r2SCAN run on AgIr7 (Fm-3m, cubic) finished: formation energy = 0.24 eV per atom
PBEsol+SOC run on fcc nickel, ε_biax = +0.5% in the (110) plane finished: net magnetic moment = 0.60 μB per atom [experiment: unstrained Ni (fcc, Fm-3m): saturation moment per atom = 0.606 μB (0 K)]
LDA run on strontium peroxide (I4/mmm, tetragonal), uniaxially strained by -1% along [100] finished: volume = 13.1 Å³ per atom [experiment: unstrained SrO2 (I4/mmm): volume = 13.76 Å³/atom (diffraction)]
GW (G0W0@r2SCAN) run on δ-gallium selenide (P63mc, hexagonal) finished: computed smallest direct gap = 2.221 eV [experiment: GaSe (P63mc): band gap = 3.5 eV (film, 1 layer, 77 K, scanning tunnelling spectroscopy)]
PBEsol run on RbZnAuTe2 (Cmme), +1.2% biaxial strain in the (010) plane finished: energy relative to the unstrained cell = 0.822 meV/atom, mean in-plane stress, positive in tension = 0.367 GPa
r2SCAN+D3(BJ) run on N4Ru (P-1, triclinic) finished: volume = 8.4 Å³ per atom
SevenNet-0 (machine-learned potential) run on GeSc2Te4 (Fd-3m, cubic) (remark: without LO-TO splitting) finished: highest zone-center phonon frequency = 186 cm⁻¹
r2SCAN run on K2NaS6Yb3 (C2/m, monoclinic) (remark: doubtful) finished: formation energy = -1.87 eV per atom
r2SCAN run on CoZrF6 (I4/m) finished: formation energy = -3.35 eV per atom
MACE-MPA-0 (machine-learned potential) run on NiTa3W2 (P4/mmm, tetragonal), under +2.25% shear between [001] and [100] finished: energy relative to the unstrained cell = 1.771 meV/atom, shear stress = 1.556 GPa
r2SCAN+D3(BJ) run on AsCaIZn (R-3m, rhombohedral), under +1.8% shear between [1-100] and [0001] finished: mean electron effective mass = 0.15 electron masses
PET-OMat-S (machine-learned potential) run on CdS2Sn (Pmmm, orthorhombic) finished: formation energy = -0.45 eV per atom
LDA run on Hg3Pb2Te5 (I-4m2, tetragonal) finished: formation energy = -0.06 eV per atom
r2SCAN+SOC run on Ag3Ga2S6Tl (I-4, tetragonal) (remark: doubtful: it includes the strain energy of another functional's geometry) finished: formation energy = -0.51 eV per atom
HSE06 run on Mg2N3Ta (C2/c, monoclinic) finished: computed band gap = 2.66 eV
MACE-MPA-0 (machine-learned potential) run on Bi6In2N (Fm-3m, cubic) finished: volume = 28.4 Å³ per atom